{"compound": "Rb2CuMnCl6", "space_group": "C2/m, No. 12", "method": "r2SCAN+U+rVV10", "remark": "the magnetic order is undecided", "net magnetization [Bohr magnetons per atom]": 0.40}
{"compound": "Cs2PbSnI6", "space_group": "R3", "method": "HSE06 hybrid DFT", "calculated energy band gap [eV]": 3.31, "observed": "Cs2PbSnI6 (alloy, Pnma): band gap = 1.35 eV (film, optical absorption onset)"}